Computed values

| Formula | Symmetry | System | Method | Remark | Result | expt. |
|---|---|---|---|---|---|---|
| Rb3Na2AuSb2 | R-3m, rhombohedral | Bi replacing Sb (Bi_Sb), 1 in 8 | HSE06 | - | calculated widest gap near the Fermi level 1.265 eV; calculated gap between filled and empty levels 1.265 eV | - |
| BaMg2FeH8 | P-3m1, trigonal | Cu replacing Mg (Cu_Mg), 1 in 6 | PBE0 | doubtful | calculated widest gap near the Fermi level 1.992 eV | - |
| CaSe2O5 | C2/c, monoclinic | neutral Cu interstitial defect (Cu_i), 32-atom cell | r2SCAN0 | - | calculated widest gap near the Fermi level 3.443 eV; calculated gap between filled and empty levels 3.443 eV; net spin moment of the cell 1 μB | - |
| Rb2NaInI4 | P2/m, monoclinic | Te replacing I (Te_I) (next to 2 In, 1 Na and 3 Rb), 1 in 16 | PBEsol | - | calculated widest gap near the Fermi level 1.903 eV; calculated gap between filled and empty levels 0.092 eV | - |
| KZnP | P63/mmc, hexagonal | Sn replacing P (Sn_P), 1 in 8 | RS-DDH | doubtful | calculated widest gap near the Fermi level 0.576 eV; net spin moment of the cell 0.000 μB; largest spin moment on one atom 0.000 μB | - |
| CaLa2O4 | Fd-3m, cubic | neutral vacancy on the Ca sublattice (V_Ca), 28-atom cell | r2SCAN50 | doubtful | calculated widest gap near the Fermi level 3.854 eV | - |
| GeS2 | I-42d | - | DD-RSH-CAM | - | calculated widest gap near the Fermi level 4.347 eV; calculated gap between filled and empty levels 4.347 eV | GeS2 (amorphous, glass): optical gap 3.2 eV (approximate) |
| Cu2ZnSnS4 | P-42m, tetragonal | - | HSE06 | - | calculated widest gap near the Fermi level 1.025 eV; calculated gap between filled and empty levels 1.025 eV | - |
| zinc blende InAs | - | B replacing In (B_In), 6.25% B | HSE06 | - | calculated widest gap near the Fermi level 0.444 eV; calculated gap between filled and empty levels 0.444 eV | undoped InAs (cubic, F-43m): band gap 0.36 eV (300 K) |
| La2OSe2 | Ibam | S substituting for Se, 1 in 12 | PBEsol | - | calculated widest gap near the Fermi level 0.631 eV; calculated gap between filled and empty levels 0.631 eV | - |
| gamma-CuMoO4 | - | In replacing Cu (In_Cu) (site 2 of 3), 1 in 6 | HSE06 | doubtful: the cell isn't fully relaxed | calculated widest gap near the Fermi level 2.424 eV; calculated gap between filled and empty levels 0.000 eV; net spin moment of the cell 4 μB; largest spin moment on one atom 0.785 μB | - |
| WMo3Se2Te6 | Cm, monoclinic | - | HSE06 | - | calculated widest gap near the Fermi level 0.946 eV; calculated gap between filled and empty levels 0.946 eV | - |
| Si10C9Br | Cm, monoclinic | far pair | r2SCAN | - | calculated widest gap near the Fermi level 0.504 eV; calculated gap between filled and empty levels 0.000 eV | - |
| YInO3 | P63cm, hexagonal | Cu replacing In (Cu_In), 1 in 6 | B1WC | - | calculated widest gap near the Fermi level 2.046 eV; calculated gap between filled and empty levels 2.046 eV | undoped YInO3 (P63cm): band gap 3.8 eV (powder, diffuse reflectance edge) |
| In4Ga4P3As5 | Pm | - | PBEsol | - | calculated widest gap near the Fermi level 0.216 eV; calculated gap between filled and empty levels 0.216 eV | - |
| SrCa5Te6 | C2/m | - | HSE06 | - | calculated widest gap near the Fermi level 2.352 eV; calculated gap between filled and empty levels 2.352 eV | - |
| Rb2Zn2OS2 | C2/m, monoclinic | - | HSE06 | - | calculated widest gap near the Fermi level 3.505 eV; calculated gap between filled and empty levels 3.505 eV | - |
| SrMgH4 | Cmc21 | - | MGGAC | - | calculated widest gap near the Fermi level 3.575 eV; calculated gap between filled and empty levels 3.575 eV | - |
| Sr2AgAuO4 | C2/m | neutral Ag-on-Sr antisite, 24-atom cell | B3LYP | - | calculated widest gap near the Fermi level 1.986 eV; calculated gap between filled and empty levels 0.000 eV; largest spin moment on one atom 0.214 μB | - |
| Sc2Se3 | R-3m | As substituting for Se (6-fold site), 1 in 21 | rVV10 | - | calculated widest gap near the Fermi level 0.958 eV; calculated gap between filled and empty levels 0.000 eV | undoped Sc2Se3 (Fddd): band gap 2.13 eV |
| RbTlClBr | P4/mmm, tetragonal | - | r2SCAN+rVV10 | - | calculated widest gap near the Fermi level 3.053 eV; calculated gap between filled and empty levels 3.053 eV | - |
| In5GaP6 | P1, triclinic | S replacing P (S_P) (site 2 of 3), 1 in 18 | HSE06 | - | calculated widest gap near the Fermi level 1.292 eV; calculated gap between filled and empty levels 0.000 eV | - |
| chalcopyrite ZnSnP2 | I-42d | Nb substituting for Sn, 1 in 8 | HSE06 | doubtful | calculated widest gap near the Fermi level 0.660 eV | ZnSnP2 (chalcopyrite, I-42d): band gap 1.45 eV (300 K, direct, undoped) |
| ZrSiC2 | P3m1, trigonal | neutral vacancy on the Si sublattice (V_Si), 36-atom cell | HSE06 | - | calculated widest gap near the Fermi level 1.006 eV; calculated gap between filled and empty levels 0.220 eV | - |
| tetragonal WO3 | P4/ncc, tetragonal | Au replacing W (Au_W), 1 in 8 | HLE16 | doubtful: the moment doesn't fit the electron count, so bands are partly filled on this k-mesh | calculated widest gap near the Fermi level 0.304 eV; calculated gap between filled and empty levels 0.000 eV | undoped WO3 (P21/c): band gap 2.7 eV (indirect) |
| Y2TaNbO8 | P1, triclinic | F replacing O (F_O) (site 3 of 8), 1 in 24 | PBEsol | doubtful: it relaxed to a cell whose proportions differ from the given one's by over 8% | calculated widest gap near the Fermi level 3.344 eV; calculated gap between filled and empty levels 0.000 eV | - |
| CsScS2 | R-3m | Pb substituting for Sc, 1 in 7 | WC | - | calculated widest gap near the Fermi level 1.313 eV; calculated gap between filled and empty levels 0.000 eV | - |
| Cd2HgZn3Se6 | Cm, monoclinic | S replacing Se (S_Se) (next to 1 Cd, 2 Hg and 1 Zn), 1 in 18 | evGW0@r2SCAN | - | calculated widest gap near the Fermi level 1.429 eV; calculated gap between filled and empty levels 1.429 eV | - |
| YInAlN3 | P21, monoclinic | neutral Al antisite on the Y site (Al_Y), 36-atom cell | GW (G0W0@HSE06) | - | calculated widest gap near the Fermi level 3.140 eV; calculated gap between filled and empty levels 3.140 eV | - |
| Cd7S2Se3Te2 | Cm, monoclinic | - | HSE06 | - | calculated widest gap near the Fermi level 0.793 eV; calculated gap between filled and empty levels 0.793 eV | - |
| LaCoPoO6 | P312 | neutral O vacancy, 27-atom cell | HSE12 | - | calculated widest gap near the Fermi level 2.430 eV; calculated gap between filled and empty levels 2.430 eV | - |
| VCoSi | R-3m, rhombohedral | neutral vanadium interstitial, 24-atom cell | HSE06 | - | calculated widest gap near the Fermi level 0.300 eV; calculated gap between filled and empty levels 0.000 eV | - |